First-principles data

| crystal | symmetry | system | theory | remark | result | experiment |
|---|---|---|---|---|---|---|
| KCO2H | Cmcm, #63 | +2% (100) biaxial strain | r²SCANh | - | computed direct band gap 5.746 eV; median ħω of optical transitions 14.32 eV | - |
| C10H10Br2N2Pd | C2/m | - | rev-vdW-DF2 | doubtful: it includes the strain energy of another functional's geometry | ΔEf -0.11 eV/atom | - |
| P | Pm-3m, #221 | - | rVV10 | - | V/N 15.3 Å^3/atom | P (Cmce): volume 19.03 Å³/atom (293 K, diffraction) |
| Be4RbAs3 | P4/mmm, #123 | - | PBE0-1/3 | - | computed band gap 2.12 eV | - |
| RbAsF4 | C2, #5 | - | PBEsol | without LO-TO splitting | maximum zone-center phonon frequency (no LO-TO splitting) 596 cm^-1 | - |
| Mg3Cd2S3Se2 | Imm2, #44 | +0.8% (010) biaxial strain | optB88-vdW | - | computed direct band gap 1.953 eV | - |
| PtNiSr2O6 | P-3m1, #164 | - | CHGNet 0.3.0+D3(BJ) (machine-learned potential) | - | V/N 12.9 Å^3/atom | - |
| Al6Ag2CoRu | P3m1, #156 | - | r2SCAN | - | V/N 15.8 Å^3/atom | - |
| NiFe | R-3m, #166 | - | PBEsol | - | net magnetization 1.57 μ_B/atom | NiFe (alloy, Fm-3m): saturation moment per atom 1.64 μB (magnetic induction) |
| CoFeY | Imma, #74 | - | r2SCAN | - | V/N 16.1 Å^3/atom | - |
| AgLuBaS3 | Cmcm, #63 | +0.5% (001) biaxial strain | HSE06 | - | computed direct band gap 2.808 eV | - |
| CSe2 | P4_2/mnm, #136 | under 1 GPa | PET-OMat-S+D3(BJ) (machine-learned potential) | doubtful: it relaxed to a cell whose proportions differ from the given one's by over 8% | V/N 27.1 Å^3/atom | - |